DFT results

Crystal & Space group & Case & Theory & Remark & Result & observed \\
\hline
Li₂TiO₃ & Cmmm, No. 65 & - & HSE06 & - & ΔE_f -2.7 eV atom⁻¹ & Li2TiO3 (C2/c): formation enthalpy = -1670.7 kJ/mol (298.15 K) \\
ScCuSi & P6₃/mmc, No. 194 & -1.6% (0001) biaxial strain & PBEsol & - & mean atomic volume 15 A^3/atom & - \\
AgCuGa2O4 & P-6m2 & - & r²SCAN & without LO-TO splitting & highest-frequency Γ mode without LO–TO splitting 741 cm^-1 & - \\
Cu₂GaBS₄ & I-42m, No. 121 & - & MACE-MPA-0 (machine-learned potential) & - & mean atomic volume 17 A^3/atom & - \\
As₂GeO₅ & Cmc2₁, No. 36 & - & r²SCAN & - & lowest Γ-point phonon frequency excluding acoustic modes (imaginary reported as negative) 47.75 cm^-1; ε_∞ (isotropic average) 3.521; zero-frequency electronic refractive index (directional average) 1.876 & - \\
L11 PtCu & R-3m & at 6 GPa & rev-vdW-DF2 & - & electronic DOS in a window of about ±0.2 eV centered on the Fermi energy 0.457 states/eV per atom; mean magnitude of the group velocity on the Fermi surface 7.024 10⁵ m/s & - \\
ordered Ga₀.₅Al₀.₅P₀.₇₅As₀.₂₅ & P3m1, No. 156 & - & LDA & - & mean atomic volume 20 A^3/atom & - \\
ordered In₀.₂Ga₀.₈Sb & R3m, No. 160 & P = 3 GPa & r²SCAN & - & (V − V_0)/V_0 -5.114 % & - \\
YSc₃In₂N₆ & P3m1, No. 156 & +4.5% (10-10) biaxial strain & PBEsol & without LO-TO splitting & highest-frequency Γ mode without LO–TO splitting 582 cm^-1 & - \\
Li₃AgI₄ & I-42m, No. 121 & - & PBEsol & without LO-TO splitting & highest-frequency Γ mode without LO–TO splitting 314 cm^-1 & - \\
CdCN₂ & R-3m, No. 166 & uniaxially strained by +1.5% along [11-20] & optB86b-vdW & - & E(ε) − E(0) 0.586 meV per atom; uniaxial normal stress (compression negative) 1.142 GPa & - \\
CdZn3SeTe3 & Amm2 & +1% biaxial strain in the (010) plane, other dimensions held & LDA & - & E(ε) − E(0) 2.138 meV per atom; average in-plane stress (tensile positive) 1.233 GPa & - \\
Sc₃CoAl₃Si₂ & P-62m, No. 189 & - & HSE06 & - & Debye temperature derived from elastic moduli 648.7 K & - \\
InBN₂ & P-4m2, No. 115 & uniaxially strained by +1.5% along [001] & HSE06 & - & calculated E_g (direct) 1.864 eV & - \\
Ba₄Zr₃PbO₁₂ & Im-3m, No. 229 & uniaxially strained by +1.6% along [111] & SevenNet-l3i5 (machine-learned potential) & - & E(ε) − E(0) 2.316 meV per atom; uniaxial normal stress (compression negative) 2.969 GPa & - \\
AgAlSe2 & P3m1 & +1.5% uniaxial strain along [1-100] & HSE06 & - & calculated E_g (direct) 1.974 eV; E(ε) − E(0) 1.132 meV per atom; uniaxial normal stress (compression negative) 1.093 GPa & unstrained AgAlSe2 (I-42d): band gap = 2.55 eV \\